Calculated properties

crystal & space group & system & method & remark & result & experimental value \\
\hline
L12 TiCo$_3$ & - & under biaxial strain of -2.4% in the (111) plane & MN15-L & doubtful & magnetic moment 0.68 Bohr magnetons per atom & - \\
Cd$_3$Ga$_3$Sb$_3$SeS$_2$ & Cm & - & HSE06 & - & E$_{form}$ -0.50 eV atom⁻¹ & - \\
SrAs$_2$Se$_4$ & P1 & - & optB88-vdW & - & harmonic average of the effective mass of holes over crystal directions 0.853 mₑ & - \\
InSiP & R3m & - & PBEsol & - & bulk modulus K 72 GPa & - \\
MgCu2SiS4 & Pmn21 & - & SCAN+rVV10 & - & volume per atom 18.3 Å³/atom & volume = 18.83 Å³/atom (293 K, diffraction) \\
Rh2PtGa & P4/mmm & - & HSE06 & - & mean density of states in a window of roughly ±0.2 eV centred on E$_F$ 0.475 states/eV per atom; average electron speed at the Fermi level 6.135 10⁵ m/s & - \\
ordered Sn$_{0.5}$Ge$_{1.5}$O$_3$ & R3 & - & LDA & - & volume per atom 13.7 Å³/atom & - \\
WMoSn & I4/mmm & at 3 GPa & r²SCAN & - & mean density of states in a window of roughly ±0.2 eV centred on E$_F$ 0.279 states/eV per atom & - \\
CuCoS$_2$ & P2$_1$/m & - & r²SCAN & - & calculated band gap 0.54 eV & - \\
ScZrCuZn & P4mm & - & WC & doubtful: a missing or small moment may come from starting with too little spin, or none & mean density of states in a window of roughly ±0.2 eV centred on E$_F$ 1.227 states/eV per atom; average electron speed at the Fermi level 1.848 10⁵ m/s; max. atomic spin moment m$_s$ 0.000 μ_B & - \\
LaCuSb & P6$_3$/mmc & - & HSE06 & - & volume per atom 24.8 Å³/atom & - \\
Sb4Se4BrCl3 & P3m1 & - & r²SCAN+D3(BJ) & without LO-TO splitting & top zone-centre optical mode 223 cm-1 & - \\
Ti$_5$Nb & P6/mmm & - & PET-OMat-S (machine-learned potential) & - & elastic constant C$_{44}$ 20.76 GPa; highest Γ-point phonon frequency of the simulation cell 281.5 cm-1; ν (Hill average) 0.362; longitudinal wave velocity of the polycrystalline aggregate 5.601 km/s; aggregate shear-wave velocity V$_S$ 2.607 km/s; Debye characteristic temperature from elastic data 337.1 K & - \\
ordered Ga$_{0.75}$Al$_{0.25}$P$_{0.25}$As$_{0.75}$ & Pmm2 & under biaxial strain of +0.5% in the (001) plane & r²SCAN & - & ε(0) 12.2 & - \\
Ba$_3$Ti$_2$S$_6$ & I4/mmm & +1% biaxial (001) strain at constant perpendicular cell length & MACE-MPA-0 (machine-learned potential) & without LO-TO splitting & top zone-centre optical mode 318 cm-1 & - \\
AgGaCl$_3$Br & P1 & - & r²SCAN & - & ε(0) 5.2 & - \\